{"formula": "MoSTe", "sg": "R3m", "case": "sheet, 1 layer", "xc": "HSE06@PBE", "remark": "doubtful", "ionization potential [eV]": 6.1}
{"formula": "GaSe (gallium monoselenide)", "case": "atomically thin sheet", "xc": "DFT-PBE", "ionization potential [eV]": 5.8}
{"formula": "wurtzite indium monophosphide", "sg": "#186", "case": "(10-10) surface, 10.7 Å thick", "xc": "HSE06@PBE", "ionization potential [eV]": 5.5, "measured": "InP (F-43m): ionisation energy = 5.7 eV (sum of gap and electron affinity)"}
{"formula": "KSbSe2", "sg": "P2/c", "case": "(001) surface, 18.8 Å film", "xc": "DFT-PBE", "ionization potential [eV]": 4.8}
{"formula": "3R-MoS2", "sg": "R3m", "case": "sheet, 1 layer", "xc": "HSE06@PBE", "ionization potential [eV]": 6.1, "measured": "MoS2 (2H monolayer, P63/mmc): ionisation energy = 6.02 eV (monolayer, UPS)"}
{"formula": "WSSe", "case": "Cr substituting for W in a sheet, 8.33% Cr", "xc": "DFT-PBE", "remark": "doubtful", "ionization potential [eV]": 5.0}
{"formula": "cubic SrF2", "sg": "Fm-3m", "case": "(111) surface, 16.6 Å film", "xc": "HSE06@PBE", "ionization potential [eV]": 9.5, "measured": "SrF2 (Fm-3m): ionisation energy = 10.96 eV (printed as work function, counted from valence band top)"}
{"formula": "ZrO2", "sg": "Pca21", "case": "(100) surface, 10.5 Å film", "xc": "PBE0@PBE", "remark": "doubtful: a label or description may not fit the structure that was computed", "ionization potential [eV]": 8.9}